First-principles data

cubic cesium lead tribromide (space group Pm-3m), external pressure of 2 GPa
functional: PET-MAD-S 1.6+D3(BJ) (machine-learned potential)
shear modulus (Hill average): 10.03 GPa
Young's modulus (Hill average): 27.02 GPa
elastic constant C11: 64.71 GPa
elastic constant C12: 11.87 GPa
elastic constant C44: 4.53 GPa
Poisson's ratio (Hill average): 0.347
experiment: CsPbBr3 (Pm-3m): C44 2.45 GPa (at 420 K, by inelastic neutron scattering, on a single crystal); CsPbBr3 (Pnma) at ambient pressure: Young's modulus 15.8 GPa

Pd2LiAg3H4 (space group Amm2)
functional: PET-OMat-S (machine-learned potential)
shear modulus (Hill average): 19.07 GPa
Young's modulus (Hill average): 52.90 GPa